Simulation summary

Formula; Space group; System; Functional; Remark; Result; measured
In3BiTe2; I4/mmm; -; vdW-DF3-opt1; -; density of states within about 0.2 eV of the Fermi level 0.395 states/eV per atom; -
LiICl2; P63/mmc; -; WC; -; median energy of the optical transitions 5.843 eV; -
tetragonal Bi₂AgCa; P4/nmm; -; DFT (r2SCAN); -; "density of states within about 0.2 eV of the Fermi level 0.480 states/eV per atom; shear modulus (Hill average) 15.47 GPa; Young's modulus (Hill average) 41.64 GPa; elastic constant C11 75.81 GPa; elastic constant C12 44.31 GPa; elastic constant C13 30.87 GPa"; -
orthorhombic CaCsClBr₂; Cmcm; -; DFT-PBEsol; -; volume 33 Å³/atom; -
tetragonal AlMo₂Ni₃; P4/mmm; -; hybrid DFT (HSE06); -; calculated band gap 0.0 eV; -
monoclinic Ba₂Zn₂PBiO; Cm; -; DFT (LDA); -; calculated smallest direct gap 0.179 eV; -
monoclinic CoRu₄WTa₂; C2/m; -; PET-OMat-S (machine-learned potential); -; "shear modulus (Hill average) 91.63 GPa; Young's modulus (Hill average) 245.4 GPa; Poisson's ratio (Hill average) 0.339; longitudinal speed of sound in a polycrystal 5.152 km/s; transverse speed of sound in a polycrystal 2.542 km/s; elastic Debye temperature 346.3 K"; -
rhombohedral GaYN₂; R3̄m; -; DFT (LDA); -; lowest optical phonon at the zone centre (negative if imaginary) 94.45 cm⁻¹; -
rhombohedral AuCu₃S₂; R32; -; MACE-MPA-0 (machine-learned potential); -; energy of formation -0.1 eV/atom; -
rhombohedral Zr₂TiV₂N₅; R3m; -; DFT (r2SCAN); -; "lattice constant a 3.092 Å; lattice constant c 36.98 Å; density 6.545 g/cm³; mean distance to the nearest neighbour 2.144 Å; shortest distance from V to its first shell of neighbours 2.111 Å; longest distance from V to its first shell of neighbours 2.133 Å"; -
MgLi2SiS4; P1; -; DFT (r2SCAN); -; "median energy of the optical transitions 7.438 eV; energy relative to the I-42m order 101.4 meV/atom"; -
NaPbHfNbO6; F-43m; -; SevenNet-l3i5+D3(BJ) (machine-learned potential); -; volume 13 Å³/atom; -
tetragonal CuIr₅; P4/mmm; lattice parameters set to Ni₅Cu values; PBEsol+SOC; -; density of states within about 0.2 eV of the Fermi level 0.636 states/eV per atom; -
cubic WTl₂Br₆; Fm3̄m; (111)-plane biaxial strain: -3%; DFT (r2SCAN); -; "lattice constant a 10.21 Å; density 6.704 g/cm³; mean distance to the nearest neighbour 2.739 Å; shortest distance from W to its first shell of neighbours 2.508 Å; longest distance from W to its first shell of neighbours 2.508 Å; strain normal to the (111) plane 2.089 %"; -
rhombohedral Zn₄Pt₃; R3̄m; -; OFR2; -; energy of formation -0.5 eV/atom; -
trigonal ZnLiNaO₂; P3m1; -3.6% [0001] uniaxial strain, lateral dimensions fixed; HSEsol; -; mean electron mass 0.32 m_e; -
hexagonal NiSrO₃; P6₃/mmc; +3% [11̄00] uniaxial strain, lateral dimensions fixed; HISS; doubtful; mean electron mass 1.35 m_e; -
tetragonal CuPt₅P; P4/mmm; +2.4% [100] uniaxial strain; LAK; -; calculated band gap 0.0 eV; -
monoclinic C₃₂H₁₆O₆; P2₁/c; -; non-SCC DFTB+LJ (tight binding); -; calculated band gap 2.5 eV; -
FeCo2Ga3; P4/mmm; +3% biaxial strain in the (001) plane; SevenNet-0 (machine-learned potential); -; "energy relative to the unstrained cell 10.58 meV/atom; mean in-plane stress, positive in tension 4.647 GPa"; -
HfAlGe; Cmcm; +1.5% biaxial strain in the (001) plane; vdW-DF-C09; -; density of states within about 0.2 eV of the Fermi level 0.417 states/eV per atom; -
trigonal Al₃Se₂S; P3m1; P = 3 GPa; PET-OMat-S+D3(BJ) (machine-learned potential); -; volume 22 Å³/atom; -
corundum-type V2O3; R-3c; -1% biaxial strain in the (11-20) plane; PBEsol+DMFT; -; calculated band gap 0.0 eV; unstrained V2O3 (phase not stated): band gap = 0.6 eV (approximate, insulating phase below about 150 K)
LaLi3Al2; P6/mmm; -; vdW-DF-cx; -; volume 21 Å³/atom; -
monoclinic CaSrRb₂AsP; Pm; -; PBE0; -; calculated band gap 2.5 eV; -
AgLi2IrH6; P-3m1; -1% biaxial strain in the (0001) plane; DFT-PBEsol; -; "energy relative to the unstrained cell 0.620 meV/atom; mean in-plane stress, positive in tension -0.823 GPa"; -
triclinic CH₇Ga₃O; P1̄; -; HSE06+D3(BJ); -; calculated band gap 3.6 eV; -
orthorhombic Ni₃Pd₃Mn₂; Pmmm; -; DFT (r2SCAN); -; lowest optical phonon at the zone centre (negative if imaginary) 117.8 cm⁻¹; -
cubic Au₇LaO₁₂; Im3̄; -; DFT (r2SCAN); -; "density 11.21 g/cm³; mean distance to the nearest neighbour 2.095 Å; lattice constant a 7.970 Å; mean distance from the Au site to its first shell of neighbours 2.113 Å"; -
trigonal SnIrBaO₆; P312; -; revTPSS; doubtful: the run may have ended in a false, metastable or unconverged electronic or spin state; "density of states within about 0.2 eV of the Fermi level 1.008 states/eV per atom; largest spin moment on one atom 0.000 μB"; -
monoclinic HgSn₃Pb₂Te₆; C2/m; -2.4% [010] uniaxial strain, lateral dimensions fixed; DFT-PBEsol; -; "density of states within about 0.4 eV of the Fermi level 0.301 states/eV per atom; uniaxial stress, positive in tension -2.131 GPa"; -
orthorhombic Al₂Ti; Cmcm; -; hybrid DFT (HSE06); -; volume 16 Å³/atom; Al2Ti (Cmmm): volume = 16.09 Å³/atom (diffraction)